Simulation summary

AlInO$_6$Sc$_2$ (space group No. 146), constrained to the Sc$_2$GaAlO$_6$ lattice
functional: DFT-PBE
avg. NN distance r$_{NN}$: 1.954 Å
mean In-site bond distance (CN = 6): 2.167 Å

SSe$_5$Sn$_6$ (space group No. 38), -1% biaxial strain parallel to (001)
functional: rev-vdW-DF2
remark: doubtful: the gap is so narrow that the bands may be crossed or inverted
calculated band gap: 0.02 eV

α-LiAlO2 (space group R-3m), +0.8% uniaxial strain along [1-100]
functional: rigid-ion Morse (force field)
atomic volume: 8.0 Å3/atom
experiment: unstrained LiAlO2 (P41212): volume = 10.43 Å³/atom (345 K, diffraction)

CMo$_2$N$_2$Nb (space group No. 156)
functional: DFT-r2SCAN
average DOS within approximately ±0.2 eV of the Fermi level: 0.327 states/eV per atom

Pb3HfNb2O9 (space group Cmmm), +2% uniaxial strain along [010]
functional: SevenNet-0 (machine-learned potential)
atomic volume: 14.1 Å3/atom

SiO2 (space group Cc)
functional: HSE06@PBE
calculated band gap: 7.43 eV
experiment: SiO2 (hexagonal, P3121): band gap = 8.9 eV (direct)

ordered In$_{0.75}$Al$_{0.25}$P (space group No. 121)
functional: PET-OMat-S (machine-learned potential)
energy relative to the ordered P-4m2 structure: -8.840 meV atom⁻¹

K$_2$S$_7$Sb$_4$ (space group No. 15)
functional: PET-OMAD-S (machine-learned potential)
formation energy from the elements: -0.57 eV atom⁻¹